Ca incorporated on the Sr sublattice (Ca_Sr) (4-fold site) in InCuSr2O3S (space group P4/nmm, tetragonal) (substituted fraction x = 1/8) was studied in DD-r²SCANH, where its computed largest energy gap near the Fermi level equals 2.413 eV and its computed E_LUMO − E_HOMO equals 2.413 eV. When undoped InCuSr2O3S (P4/nmm) is measured, the band gap is 2.29 eV (powder, diffuse reflectance).
A neutral Co vacancy (V_Co) in Ni3CoFe2 (space group Cmmm, orthorhombic) (simulation box of 36 atoms) was studied in r²SCAN+rVV10, where its D(E) averaged from about 0.4 eV below to about 0.4 eV above E_F equals 0.568 states/eV per atom, its spin polarization around the Fermi energy equals -54.88 %, its total spin magnetic moment of the cell equals 56.74 μ_B and its maximum spin magnetic moment on a single atom equals 3.132 μ_B.
Within GGA-PBEsol, the Zn2Ir3Fe(010) surface (space group Cmmm, orthorhombic) (6.3 Å thick film) is found to have a magnetization M of 0.62 Bohr magnetons per atom.
Si incorporated on the Sb sublattice (Si_Sb) in Ag2Na4PSb (space group Amm2, orthorhombic) (substituted fraction x = 1/4) was studied in AM05 (remark: doubtful: it includes the strain energy of another functional's geometry), where its substitution energy equals 1.92 eV.
Ta8GeS15 (space group R3m, rhombohedral) was studied in r²SCAN+rVV10, where its lattice parameter along the a axis equals 6.625 Å and its c-axis length equals 36.23 Å.
Within HSE06, a neutral interstitial N atom (N_i) in SnIn2Mg9 (space group P4/mmm, tetragonal) (24-atom cell, chemical potentials of the pure elements) (remark: doubtful: it includes the strain energy of another functional's geometry) is found to have a defect formation enthalpy ΔH_f of -1.56 eV.
A neutral interstitial Li atom (Li_i) in PtHfS2Se2 (space group P3m1, trigonal) (simulation box of 24 atoms) was studied in vdW-DF3-opt1, where its computed largest energy gap near the Fermi level equals 0.502 eV and its computed E_LUMO − E_HOMO equals 0.000 eV.
Zn incorporated on the Ga sublattice (Zn_Ga) (14-fold site) in Ga4PtIr3 (space group P4/mmm, tetragonal) (substituted fraction x = 1/16) was studied in GGA-PBEsol, where its D(E) averaged from about 0.4 eV below to about 0.4 eV above E_F equals 0.265 states/eV per atom.
A neutral Co vacancy in MgZrCo4 (space group F-43m) (24-atom cell, from the pure elements) was studied in MACE-MPA-0 (machine-learned potential), where its defect formation enthalpy ΔH_f equals 1.70 eV.
The (100) surface of Mg2AgGaSe4 (space group I-42m) (11.9 Å film) was studied in HSE06, where its surface energy σ equals 0.68 J/m^2.
Within vdW-DF-C09, a neutral W vacancy (6-fold site) in Nb2WAlC2 (space group P3m1) (48-atom cell, from the pure elements) (remark: doubtful: it includes the strain energy of another functional's geometry) is found to have a defect formation enthalpy ΔH_f of 2.12 eV.
Sc5PdGa4 (space group P4/mmm) was studied in r²SCAN, where its volume per atom equals 18.5 Å^3/atom.
Within HSE06, the MgCa4Te5(11-20) surface (space group R-3m, rhombohedral) (6.6 Å thick film) is found to have a computed smallest direct gap of 1.588 eV.
CdZn3O8 (space group R-3, rhombohedral) was studied in r²SCAN (remark: doubtful: it includes the strain energy of another functional's geometry), where its ZnO2–CdO2 mixing energy (Pa-3 endmembers as reference) equals 18.62 meV atom⁻¹.
Au2ThK2Te4 (space group C2/m, monoclinic) was studied in PET-OMat-S (machine-learned potential), where its volume per atom equals 35.6 Å^3/atom.
Within HSE06, the (110) surface of rock-salt ScSe (space group Fm-3m) (9.5 Å film) (remark: doubtful: it includes the strain energy of another functional's geometry) is found to have a surface energy σ of 0.81 J/m^2.